Calculated properties

Q: What does PBE give for KNaSbNbO6 [F-43m, No. 216]?
A: The cell parameter a is 7.983 angstrom, the density is 4.867 g/cc, the ⟨dNN⟩ is 2.158 angstrom, the minimum first-shell distance around O is 1.990 angstrom and the distance from oxygen to the furthest atom in its first coordination sphere is 2.001 angstrom.

Task: estimate the WC result for Nb2Mo2S3Se5 [P3m1].
Answer: theoretical E_gap 0.00 eV

Q: What does PBE give for Cd5Hg3S7Se [R3m, No. 160] (uniaxially strained by +4.5% along [0001])?
A: The average transverse strain is -1.275 %.

Task: estimate the PBEsol result for NbPF [Cmmm, No. 65] (uniaxially strained by -3.6% along [010]).
Answer: near-Fermi-level density of states (DOS, window half-width ≈ 0.2 eV) 0.501 states/eV per atom and applied uniaxial stress (σ > 0 for tension) -13.70 GPa

Measurements on BaPb (Cmcm) find a = 5.29, b = 12.6, c = 4.78 Å (on the paper's own axes).
Task: estimate the PBEsol result for BaPb [Cmcm, No. 63] ((001) in-plane biaxial strain of -0.8%).
Answer: cell parameter a 5.266 angstrom, unit-cell parameter b 12.57 angstrom, unit-cell parameter c 4.819 angstrom, density 7.175 g/cc, ⟨dNN⟩ 3.365 angstrom and minimum first-shell distance around Pb 3.109 angstrom

Experimentally, LiNbO3 (R3c) has a volume of 10.62 Å³/atom (300 K, diffraction).
Task: estimate the CHGNet 0.3.0+D3(BJ) (machine-learned potential) result for LiNbO3 [C2/m, No. 12].
Answer: average volume per atom 11.9 Å³/atom

Q: What does MACE-MPA-0 (machine-learned potential) give for PbSi2C2Sn [Imm2, No. 44] (remark: without LO-TO splitting)?
A: The highest phonon wavenumber at q = 0 (without LO–TO splitting) is 705 1/cm.

Q: What does AM05 give for Ag2InGaO4 [P-6m2]?
A: The conduction-band effective mass is 0.28 m0.

Q: What does PBE give for ZrVCl6 [Fm-3m, No. 225] (remark: not the ground state; without LO-TO splitting)?
A: The highest phonon wavenumber at q = 0 (without LO–TO splitting) is 362 1/cm.

Task: estimate the SevenNet-l3i5 (machine-learned potential) result for Li2TiTa [Pmm2, No. 25] (remark: without LO-TO splitting).
Answer: highest phonon wavenumber at q = 0 (without LO–TO splitting) 442 1/cm

When MnTiO3 (R-3) is measured, the volume is 10.89 Å³/atom (diffraction).
Q: What does rigid-ion Morse (force field) give for MnTiO3 [R3c, No. 161]?
A: The average volume per atom is 10.8 Å³/atom.

In experiments on GaN (hexagonal), the bulk modulus is 210 GPa (derived from measured elastic constants, Brillouin scattering).
Task: estimate the r²SCAN+rVV10 result for zinc-blende GaN [F-43m, No. 216].
Answer: compression modulus 200 GPa